Task: estimate the r2SCAN+U+rVV10 result for CsBe₂MnCl₈ (P1̄).
Answer: theoretical direct band gap 0.47 eV

Task: estimate the hybrid DFT (HSE06) result for TaSbO₄ (Pna2₁).
Answer: theoretical direct band gap 4.21 eV, theoretical band gap in the presence of spin-orbit coupling 4.16 eV and theoretical minimum direct band gap with spin-orbit coupling 4.16 eV
In experiments on it, the band gap is 3.7 eV (powder, diffuse reflectance).

Task: estimate the hybrid DFT (HSE06) result for LaTeO₄Cl (C2/m).
Answer: theoretical direct band gap 3.74 eV, theoretical band gap in the presence of spin-orbit coupling 3.74 eV and theoretical minimum direct band gap with spin-orbit coupling 3.74 eV

Task: estimate the hybrid DFT (HSE06) result for Rb₂AgU₃S₈ (Cm).
Answer: theoretical direct band gap 1.11 eV

Task: estimate the hybrid DFT (HSE06) result for Bi2W2O9 (Pbcn).
Answer: theoretical direct band gap 3.64 eV, theoretical band gap in the presence of spin-orbit coupling 3.51 eV and theoretical minimum direct band gap with spin-orbit coupling 3.57 eV
When Bi2W2O9 (aurivillius-like) is measured, the band gap is 3.0 eV.

Task: estimate the hybrid DFT (HSE06) result for CsYMgI₆ (P312).
Answer: theoretical direct band gap 4.20 eV, theoretical band gap in the presence of spin-orbit coupling 3.83 eV and theoretical minimum direct band gap with spin-orbit coupling 3.83 eV

Q: What does hybrid DFT (HSE06) give for ZnBeGe₂N₄ (I4̄)?
A: The theoretical direct band gap is 3.83 eV and the theoretical band gap in the presence of spin-orbit coupling is 3.83 eV.

Task: estimate the hybrid DFT (HSE06) result for LiCuMnCl₆ (P4₂nm).
Answer: theoretical direct band gap 2.24 eV

Q: What does DFT (r2SCAN) give for yttrium oxide hydroxide nitrate (P2₁)?
A: The theoretical direct band gap is 4.03 eV.

Q: What does hybrid DFT (HSE06) give for Na₄CmO₄ (C2/m)?
A: The theoretical direct band gap is 1.84 eV and the theoretical band gap in the presence of spin-orbit coupling is 1.79 eV.

Q: What does DFT (r2SCAN) give for Tb₂ZrSe₅ (Pnma) (remark: 4f levels left out)?
A: The theoretical direct band gap is 1.18 eV.

Q: What does r2SCAN+rVV10 give for C15H16O2S (P-1)?
A: The theoretical direct band gap is 2.22 eV.

Task: estimate the hybrid DFT (HSE06) result for GaCr3S5 (P1).
Answer: theoretical direct band gap 1.85 eV

Q: What does r2SCAN+rVV10 give for Rb₃Mg₂USe₆ (C2/m)?
A: The theoretical direct band gap is 1.47 eV and the theoretical band gap in the presence of spin-orbit coupling is 1.26 eV.

Q: What does hybrid DFT (HSE06) give for BaHo₄Si₅O₁₇ (P2₁/m) (remark: 4f levels left out)?
A: The theoretical direct band gap is 6.64 eV.

Task: estimate the hybrid DFT (HSE06) result for CsInPo₂ (I4/mcm).
Answer: theoretical direct band gap 1.78 eV, theoretical band gap in the presence of spin-orbit coupling 0.73 eV and theoretical minimum direct band gap with spin-orbit coupling 1.00 eV

Q: What does hybrid DFT (HSE06) give for Y₃BiO₇ (P1̄)?
A: The theoretical direct band gap is 3.16 eV, the theoretical band gap in the presence of spin-orbit coupling is 3.09 eV and the theoretical minimum direct band gap with spin-orbit coupling is 3.20 eV.

Q: What does DFT (r2SCAN) give for Ac2CuO4 (I4/mmm)?
A: The theoretical direct band gap is 0.94 eV and the theoretical band gap in the presence of spin-orbit coupling is 0.82 eV.

Task: estimate the GW (G₀W₀@r2SCAN) result for CdGa₄Sb₄S (R3m).
Answer: theoretical direct band gap 0.74 eV, QP renormalization factor Z_VBM 0.75, quasiparticle residue at the bottom of the conduction band 0.76, theoretical band gap in the presence of spin-orbit coupling 0.53 eV and theoretical minimum direct band gap with spin-orbit coupling 0.53 eV

Q: What does hybrid DFT (HSE06) give for Li₃MnTi₂Se₆ (P1̄)?
A: The theoretical direct band gap is 1.25 eV.

Task: estimate the hybrid DFT (HSE06) result for Cs₃SiS₃ (C2/m).
Answer: theoretical direct band gap 3.65 eV and theoretical band gap in the presence of spin-orbit coupling 3.43 eV

Q: What does hybrid DFT (HSE06) give for silica (I4̄3m)?
A: The theoretical direct band gap is 7.66 eV and the theoretical band gap in the presence of spin-orbit coupling is 7.49 eV.
Experiment gives SiO2 (P42/mnm) an optical gap of 8.75 eV (single crystal, 290 K, optical absorption threshold). Experiment gives SiO2 (phase not stated) a band gap of 8.8 eV (approximate value).

Task: estimate the hybrid DFT (HSE06) result for Sn2SeS3 (Pmn21).
Answer: theoretical direct band gap 1.69 eV, theoretical band gap in the presence of spin-orbit coupling 1.61 eV and theoretical minimum direct band gap with spin-orbit coupling 1.66 eV

Q: What does DFT (r2SCAN) give for Cd2OBrF (C2/m)?
A: The theoretical direct band gap is 1.77 eV.

Q: What does hybrid DFT (HSE06) give for C12H23PSe (P-1)?
A: The theoretical direct band gap is 5.14 eV and the theoretical band gap in the presence of spin-orbit coupling is 5.05 eV.

Q: What does hybrid DFT (HSE06) give for Na₃AgU₂S₆ (C2/m)?
A: The theoretical direct band gap is 2.26 eV.

Q: What does hybrid DFT (HSE06) give for Ba₄PuRu₃O₁₂ (R3̄m)?
A: The theoretical direct band gap is 1.17 eV.

Task: estimate the hybrid DFT (HSE06) result for Rb₂Li₁₄Sn₃O₁₄ (Immm).
Answer: theoretical direct band gap 5.14 eV, theoretical band gap in the presence of spin-orbit coupling 5.14 eV and theoretical minimum direct band gap with spin-orbit coupling 5.14 eV

Task: estimate the hybrid DFT (HSE06) result for NpSnF₆ (Fm3̄m).
Answer: theoretical direct band gap 3.76 eV

Task: estimate the hybrid DFT (HSE06) result for PbZr(BO₃)₂ (R3̄c).
Answer: theoretical direct band gap 5.60 eV, theoretical band gap in the presence of spin-orbit coupling 4.85 eV and theoretical minimum direct band gap with spin-orbit coupling 5.02 eV

Q: What does hybrid DFT (HSE06) give for CsRbTiSe₂S (C2/m)?
A: The theoretical direct band gap is 2.27 eV and the theoretical band gap in the presence of spin-orbit coupling is 2.23 eV.

Q: What does hybrid DFT (HSE06) give for C₁₃H₁₅NO₃ (Cc)?
A: The theoretical direct band gap is 4.87 eV and the theoretical band gap in the presence of spin-orbit coupling is 4.85 eV.